Calculated properties

| Crystal | Symmetry | System | Functional | Remark | Result | lab value |
|---|---|---|---|---|---|---|
| Sc3GeN2 | P63/mmc, no. 194 | at 3 GPa | PET-MAD-S 1.6 (machine-learned potential) | - | V/N 13.6 Å^3/atom | - |
| Co3GeSi | Cmcm, no. 63 | - | GGA-PBEsol | - | V/N 11.7 Å^3/atom | - |
| ordered In0.5Al0.5P | P-4m2, no. 115 | at 2 GPa | LDA | - | calculated lowest direct bandgap 1.721 eV | In0.5Al0.5P (alloy, F-43m): smallest direct gap = 2.69 eV (film, 5 K) |
| SnV2TiS8 | P2/m, no. 10 | - | rVV10 | without LO-TO splitting | maximum zone-center phonon frequency (no LO-TO splitting) 346 1/cm | - |